* rhombohedral CuZr (#166): LDA (remark: doubtful: it includes the strain energy of another functional's geometry) relative energy E$_{rel}$ (reference: Cm structure) 336.4 meV/atom
* cubic WSnO$_{4}$ (#198): r2SCAN directional harmonic mean hole mass ⟨1/m$_{h}$*⟩⁻¹ 4.669 m₀
* orthorhombic GaAlSe$_{3}$ (#36): PET-OMat-S+D3(BJ) (machine-learned potential) average volume per atom 23.2 Å3/atom
* Fe2PbSi (P4/mmm): r2SCAN net magnetization 1.07 μB per atom
* trigonal TaMoFe$_{4}$ (#164), +1.2% (0001) biaxial strain: PBEsol+DMFT largest lasting magnetic moment of any d shell in the paramagnetic regime 0.528 Bohr magnetons, largest unscreened (instantaneous) d-shell local moment 1.882 Bohr magnetons, quasiparticle mass enhancement factor m*/m$_{b}$ 1.590
* hexagonal LiO: DD-r2SCANH calculated direct gap E$_{g}$,dir 6.609 eV, median energy of optical excitations 15.18 eV [measured: optical gap 3.0 eV (powder, 295 K, UV/Vis diffuse reflectance)]
* C6H2I4 (P21/c): HSE06+D3(BJ) (remark: doubtful: it includes the strain energy of another functional's geometry) formation energy 0.10 eV atom⁻¹
* tetragonal U$_{2}$Pt$_{2}$Sn (#127): PET-OMat-S (machine-learned potential) formation energy -0.60 eV atom⁻¹
* orthorhombic LiNaBi$_{2}$Ti$_{4}$O$_{12}$ (#38): HSE06 mass per unit volume 5.374 g/cm^3, nearest-neighbor distance averaged over all atoms 1.914 Å, cell parameter a 7.494 Å, lattice parameter b 7.485 Å, c lattice constant 9.159 Å, Li-site bond length averaged over the 12 nearest neighbours 2.716 Å
* tetragonal MgSc$_{2}$TiO (#123): RPA@r2SCAN formation energy -1.18 eV atom⁻¹
* monoclinic Fe$_{3}$Pd$_{4}$ (#12): r2SCAN formation energy -0.11 eV atom⁻¹
* monoclinic In$_{2}$HfBr$_{2}$I$_{4}$ (#12): HSE06 Hf-site bond length averaged over the 6 nearest neighbours 2.759 Å
* hexagonal K$_{2}$Ag (#191): BLYP N(E) within ~0.2 eV of E$_{F}$ 0.390 states/eV per atom, Fermi velocity averaged over the Fermi surface 6.739 10⁵ m/s
* monoclinic CoGe$_{2}$ (#12): r2SCAN Co-site bond length averaged over the 11 nearest neighbours 2.653 Å
* ZnCl2, sheet, +1.5% biaxial strain in its plane: PBEsol (remark: without LO-TO splitting) ω$_{max}$(Γ) 270 cm-1
* cubic NaBaHgBi (#216), +1.5% (111) biaxial strain: HSE06 cell parameter a 8.201 Å, mass per unit volume 6.866 g/cm^3, nearest-neighbor distance averaged over all atoms 3.459 Å, shortest Ba–neighbor distance in the first coordination shell 3.527 Å, d$_{max}$ from Ba to its first coordination shell 3.560 Å, strain perpendicular to the (111) plane -1.268 %
* monoclinic Sn$_{2}$Ge$_{2}$SeTe$_{3}$ (#6), [010] axis strained uniaxially by -1.6%: HSE06 calculated direct gap E$_{g}$,dir 0.987 eV
* CuSnO2 (Imma): HSE06+D3 (remark: not the ground state) largest on-site spin moment 0.688 Bohr magnetons
* triclinic Al$_{5}$GaSb$_{5}$As (#1): r2SCAN formation energy -0.31 eV atom⁻¹
* tetragonal Zn$_{4}$O$_{3}$S (#121), [110] axis strained uniaxially by +0.8%: PBEsol effective mass of electrons 0.12 m₀
* monoclinic Ba$_{4}$CoAu (#12): LDA (remark: doubtful: the average over energy may be far from the value at the Fermi level itself, and can even change the other way) N(E) within ~0.2 eV of E$_{F}$ 0.507 states/eV per atom
* rhombohedral TiWCo$_{9}$Cu (#160): PBEsol lowest optical-branch frequency at the BZ center (negative for an imaginary mode) 110.7 cm-1
* orthorhombic MgAsP (#21), strained +2.25% in shear between [001] and [010]: DSH calculated direct gap E$_{g}$,dir 1.803 eV, median energy of optical excitations 4.876 eV
* tetragonal Rb$_{2}$CuCl$_{3}$ (#139): TASK calculated direct gap E$_{g}$,dir 3.776 eV